Calculations on NbMo2N3 (space group P6322, hexagonal) with HSE06 yield a formation enthalpy of -0.62 eV/atom.

With r2SCAN, we obtain for a neutral Te vacancy (site 1 of 2) in La4IrPdTe2 (space group P2/m, monoclinic) (32 atoms per supercell) an electronic density of states near the Fermi level (within about 0.4 eV) of 0.645 states/eV per atom.

With PBEsol+DMFT, we obtain for a SrCoGe2(11-20) slab (space group R-3m, rhombohedral) (8.0 Å thick film) a calculated band gap of 0.00 eV.

Calculations on substitutional Mo in alpha-Sn (space group Fd-3m, cubic) (substituted fraction x = 1/32) with r2SCAN+rVV10 yield a net spin magnetization integrated over the cell of 2.005 μ_B and a largest local spin magnetic moment μ_spin of 1.899 μ_B.

Calculations on Pt substituting for Fe (next to 4 Fe and 4 Ga) in Fe3Co3Ga2 (space group Pmmm) (16.7% Pt) with PBEsol yield an electronic density of states near the Fermi level (within about 0.4 eV) of 0.664 states/eV per atom, a spin polarisation in the vicinity of the Fermi level of -23.73 %, a net spin magnetization integrated over the cell of 19.64 μ_B and a largest local spin magnetic moment μ_spin of 2.763 μ_B.

Calculations on a L21 ScNi2Al(110) slab (4.2 Å thick film) with PBEsol+DMFT yield a max. long-lived d moment (PM state) of 0.039 μ_B, an instantaneous d-shell moment (maximum over sites) of 0.969 μ_B and a quasiparticle mass enhancement of 1.109.

Calculations on Nb substituting for Ta in Ta2V3Ni (space group R-3m) (1 in 8) with HSE06 yield an electronic density of states near the Fermi level (within about 0.4 eV) of 0.808 states/eV per atom.

In experiments on WTe2 (Pmn21), the work function is 4.9 eV ((001) face, laser ARPES). Calculations on a 2D sheet of Td-WTe2 (number of layers: 2) with r2SCAN yield a work function of 4.62 eV.

Calculations on Sn replacing Ga (next to 3 As and 1 P) in ordered Ga0.6Al0.4P0.4As0.6 (space group C2, monoclinic) (substituted fraction x = 1/9) with r2SCAN+rVV10 yield a calculated max. energy gap near EF of 1.653 eV and a calculated gap between the highest occupied and lowest unoccupied levels of 0.000 eV.

With PBEsol+DMFT, we obtain for ZrCo2P2 (space group P-3m1, trigonal) a max. long-lived d moment (PM state) of 0.138 μ_B, an instantaneous d-shell moment (maximum over sites) of 1.385 μ_B and a quasiparticle mass enhancement of 1.226.

Calculations on an ordered InP0.5Sb0.5(100) slab (space group Ima2, orthorhombic) (10.9 Å thick film) with PBEsol yield a γ_surf of 0.48 J m⁻².

Calculations on the (110) surface of ZrTi2Ru3 (space group P4/mmm) (8.8 Å film) with r2SCAN yield an electronic density of states near the Fermi level (within about 0.2 eV) of 0.710 states/eV per atom.

Calculations on an InSbTe2(10-10) slab (space group R-3m, rhombohedral) (7.7 Å thick film) with WC yield a calculated direct gap Eg,dir of 0.416 eV.

With HSE12s, we obtain for W6PtNi (space group P4/mmm, tetragonal) an electronic density of states near the Fermi level (within about 0.4 eV) of 0.628 states/eV per atom.

Calculations on Ta4Co5 (space group I4/mmm, tetragonal) with PBEsol+SOC yield an electronic density of states near the Fermi level (within about 0.2 eV) of 0.988 states/eV per atom.

With r2SCAN+D3(BJ), we obtain for HfZr2CN2 (space group I4/mmm, tetragonal) a formation enthalpy of -1.76 eV/atom.